Simulation summary

compound; space group; case; functional; remark; calculated band-gap energy [eV]; experiment
PbMnO3; P6_3mc, #186; -; r²SCAN; -; 2.39; -
Na2SrBi2O5; P1, #1; -; HSE; -; 3.12; -
LiCdWF8; I-4, #82; -; r2SCAN+U; -; 3.36; -
Y3NiAl3Si2; P-62m, #189; -; GGA-PBE; -; 0.00; -
LaBiOS2; P4/nmm; -; HSE; -; 1.21; band gap = 1.0 eV (tetragonal layered, CeOBiS2 type, powder, diffuse reflectance)
CaH(BH4); Pmn2_1, #31; -; HSE; -; 4.30; -
CaSm2BeO5; Pnma, #62; -; HSE; 4f levels left out; 4.54; -
ZnAl2S4; I-4, #82; -; HSE; -; 4.29; ZnAl2S4 (Fd-3m): band gap = 3.5 eV (single crystal, 300 K, optical absorption edge)
K2Be5H12; P1, #1; -; HSE; -; 6.07; -
Lu5In3; P6_3/mcm, #193; -; r²SCAN; -; 0.00; -
LiClO4; F-43m, #216; -; DD-r2SCANH; -; 11.97; -
La2PtI2; P-3m1, #164; -; GGA-PBE; -; 0.00; -
CaPd3Al2; P6/mmm, #191; -; r²SCAN; -; 0.00; -
RbTlSe2; I4/mcm, #140; -; HSE; -; 1.96; -
CoTiO2(OH)3; P1, #1; no spin; r2SCAN+rVV10; -; 1.94; -
Rb2PdS3; C2/c, #15; start: HSE06; GW (G0W0@HSE06); -; 2.78; -
CsBa2Br5; I4/mcm; -; r2SCAN+rVV10; -; 4.63; -
Rb2Cu2ZrS4; C2/m, #12; -; HSE; -; 0.81; -
LiLuGeO4; Cmcm; -; HSE; -; 5.04; -
LiMg4HgTl4; P6_3/mmc, #194; -; r²SCAN; -; 0.00; -
YAcS3; Pnma, #62; -; HSE; -; 1.91; -
tetragonal Na3PS4; -; -; HSE; -; 3.44; band gap = 4.05 eV (powder, UV-vis diffuse reflectance)
Cu2CdI4; I-42m, #121; -; HSE; -; 2.64; -
Ni6Fe3Si3O16; Cm, #8; -; r²SCAN; -; 0.73; -
RaTiO3; Pm-3m, #221; -; r2SCANh; -; 2.83; -
Na6AgCl8; Fm-3m, #225; -; r²SCAN; -; 0.00; -
Tl2ReBr6; I4/m, #87; -; r2SCAN+rVV10; -; 1.52; -
CeY2O5; Cm, #8; -; HSE; -; 3.34; -
ordered K2Cd0.5Zn0.5S2; Pccm, #49; -; r2SCAN+rVV10; -; 2.90; -
GdAlO3 perovskite; Pnma; -; r2SCAN+rVV10; -; 4.85; optical gap = 7.08 eV (host exciton energy)
KScO2; I-42d; -; HSE; -; 5.28; -
CaAlO(BO3); P-6, #174; -; HSE; -; 6.02; -